Computed values

Calculations on monoclinic Mg₃Al₄ (space group C2/m) (+2% (001) biaxial strain) with PET-MAD-S 1.6 (machine-learned potential) yield a mean atomic volume of 18.7 Å³/atom.
Calculations on ScB3P4 (space group R3m) (at 3 GPa) with BLYP yield a mean atomic volume of 14.5 Å³/atom.
Calculations on zinc-blende InP (space group F-43m) with GGA-PBE yield a mean atomic volume of 26.4 Å³/atom. Measurements on InP (F-43m) find a volume of 25.27 Å³/atom (diffraction).
Calculations on Sr2HfZrO6 (space group Pmna) with vdW-DF2 yield a mean atomic volume of 14.7 Å³/atom.
With PBE+D3(BJ), we obtain for tetragonal InGaN₂ (space group P-4m2) a mean atomic volume of 13.7 Å³/atom.
Calculations on trigonal In₃AlP₄ (space group P3m1) with PET-OMAD-S (machine-learned potential) yield a mean atomic volume of 24.1 Å³/atom.
With GGA-PBE, we obtain for CdSnZn2O4 (space group C2/m) a mean atomic volume of 13.1 Å³/atom.
With GGA-PBE, we obtain for Sn4SSe7 (space group C2) a mean atomic volume of 34.2 Å³/atom.
Calculations on AuYO2 (space group P3m1) with GGA-PBE yield a mean atomic volume of 16.8 Å³/atom.
Calculations on WC-type TaC (space group P-6m2) with GGA-PBE yield a mean atomic volume of 11.6 Å³/atom. When TaC (Fm-3m) is measured, the volume is 11.04 Å³/atom (diffraction).
With WC, we obtain for rutile-type RuO₂ a mean atomic volume of 10.4 Å³/atom. Measurements on it find a volume of 10.46 Å³/atom (diffraction).
With PET-OMat-S (machine-learned potential), we obtain for NiAu2Cu (space group C2/m) (at 3 GPa) a mean atomic volume of 14.5 Å³/atom.
With GGA-PBE, we obtain for Sn2GeSiO8 (space group P2/m) (+2.25% biaxial strain in the (001) plane) a mean atomic volume of 10.9 Å³/atom.
Calculations on wurtzite CdSe (space group P6₃mc) with r²SCAN yield a mean atomic volume of 28.9 Å³/atom. As measured, it has a volume of 28.05 Å³/atom (diffraction).
Calculations on monoclinic MgZn₂O₃ (space group Cm) (-1.5% (001) biaxial strain) with DFT-LDA yield a mean atomic volume of 11.3 Å³/atom.
Calculations on Re2CuGa (space group P4/mmm) with PET-OMat-S (machine-learned potential) yield a mean atomic volume of 13.9 Å³/atom.
With DFT-LDA, we obtain for Ag2Cu3NiSn2 (space group Pm) a mean atomic volume of 14.5 Å³/atom.
Calculations on spinel CoCr₂O₄ (-1.6% (001) biaxial strain) with MACE-MPA-0 (machine-learned potential) yield a mean atomic volume of 10.6 Å³/atom. In experiments on unstrained CoCr2O4 (Fd-3m), the volume is 10.34 Å³/atom (diffraction).
With RPBE+D3, we obtain for trigonal Al₄SbAs₃ (space group P3m1) a mean atomic volume of 24.8 Å³/atom.
With GFN1-xTB (tight binding), we obtain for trigonal SiC (space group P3m1) a mean atomic volume of 11.3 Å³/atom. Experimentally, SiC (R3m) has a volume of 10.34 Å³/atom (diffraction).
Calculations on ZrPtSe4 (space group P2/m) with rVV10 yield a mean atomic volume of 24.1 Å³/atom.
Calculations on wurtzite InSb (space group P63mc) (-0.8% biaxial strain in the (0001) plane) with MACE-MPA-0+D3(BJ) (machine-learned potential) yield a mean atomic volume of 34.3 Å³/atom. Experimentally, unstrained InSb (F-43m) has a volume of 34.12 Å³/atom (diffraction).
With r2SCAN+rVV10, we obtain for AuN2 (space group Fmmm) a mean atomic volume of 15.0 Å³/atom.
With r²SCAN, we obtain for H2ZrTeO6 (space group R-3) (at 16 GPa) a mean atomic volume of 8.6 Å³/atom.